DFT results

- tetragonal Hg4SSeTe2 (space group I-4, tetragonal), +2.4% biaxial strain in the (100) plane: MACE-MPA-0 (machine-learned potential) cell volume per atom 33 Å^3/atom
- hexagonal B6Mo2Sc (space group P6/mmm, hexagonal): HSE bulk modulus K 286 GPa
- monoclinic H8Mn3O12P2 (space group P21/c, monoclinic): r²SCAN (remark: not the ground state) largest single-site spin moment (m_max) 4.407 μB
- monoclinic CsF4Rb (space group C2/m, monoclinic): r²SCAN cell volume per atom 19 Å^3/atom
- Rb2CaMgSb2 (space group P-4m2), +0.5% uniaxial strain along [001]: PBEsol+D3 (remark: doubtful) hole effective mass (harmonic mean over directions) 0.826 m0
- monoclinic C2H4N4 (space group P21/c, monoclinic): HSE06+D3(BJ) calculated lowest direct bandgap 6.171 eV, hole effective mass (harmonic mean over directions) 5.636 m0
- hexagonal CoRuTa (space group P63/mmc, hexagonal): HSE bulk modulus K 290 GPa
- tetragonal CaFe2Si2 (space group I4/mmm, tetragonal): HSE (remark: doubtful) cell volume per atom 16 Å^3/atom
- A15 triniobium aluminide, at 4.5 GPa: HSE calculated band gap E_g 0.0 eV [experimental value: Nb3Al (Pm-3n) at ambient pressure: band gap = 0 eV (a metal, no gap)]
- orthorhombic CNbV2 (space group Cmcm, orthorhombic): SCAN (remark: doubtful: it includes the strain energy of another functional's geometry) ΔH_f -0.4 eV/atom
- Mn2Fe5In (space group I4/mmm), on the lattice of Mn2Fe5Al: r²SCAN (remark: doubtful) c44 134.0 GPa, Poisson's ratio from the Hill-averaged bulk and shear moduli 0.322, aggregate compressional wave velocity V_P 6.086 km s⁻¹, transverse sound velocity v_t of the polycrystalline aggregate 3.121 km s⁻¹, Debye temperature from elastic constants 457.3 K
- tetragonal InMnNi6 (space group P4/mmm, tetragonal): GGA-PBEsol net magnetization 0.6 μ_B/atom